Simulation summary

With r2SCAN, we obtain for Be32OSe31 [P-43m] a volume of 16.8 Å³ per atom.
With r2SCAN+rVV10, we obtain for Bi8Ga15CoP8 [C2] a volume of 24.8 Å³ per atom.
With r2SCAN, we obtain for RhSb3 [Im-3] a volume of 25.2 Å³ per atom. As measured, RhSb3 (Im-3) has a volume of 24.59 Å³/atom (diffraction).
Calculations on InScTe2 [R-3m] with r2SCAN+rVV10 yield a volume of 30.2 Å³ per atom.
With HSE06+D3, we obtain for SnPb3Te4 [R-3m] a volume of 32.1 Å³ per atom.
With r2SCAN, we obtain for Pt4Ni3 [R3] (NM calculation) a volume of 13.4 Å³ per atom.
Calculations on rhombohedral Al4C3 with rev-vdW-DF2 yield a volume of 11.6 Å³ per atom. As measured, it has a volume of 11.42 Å³/atom (diffraction).
Calculations on cubic BaF2 [Fm-3m] with r2SCAN+rVV10 yield a volume of 19.5 Å³ per atom. In experiments on it, the volume is 19.86 Å³/atom (diffraction).
Calculations on Tm2GeS [I4_1/amd] with r2SCAN yield a volume of 22.2 Å³ per atom.
Calculations on GdHBrF [R-3m] with r2SCAN+rVV10 yield a volume of 16.9 Å³ per atom.
With r2SCAN, we obtain for ZnSr4Si3 [Amm2] a volume of 28.8 Å³ per atom.
With r2SCAN, we obtain for Cd3Sc [P6_3/mmc] a volume of 21.1 Å³ per atom. In experiments on it, the volume is 21.05 Å³/atom (diffraction).
Calculations on YZn8In7Al8O32 [C2/m] with r2SCANh yield a volume of 11.5 Å³ per atom.
With r2SCAN, we obtain for Ga2Mg3S6 [R-3m] a volume of 19.9 Å³ per atom.
With r2SCAN+rVV10, we obtain for Na3Sn4S8 [C2/m] a volume of 22.3 Å³ per atom.
Calculations on GaBe6Ir5 [Immm] with r2SCAN yield a volume of 10.9 Å³ per atom.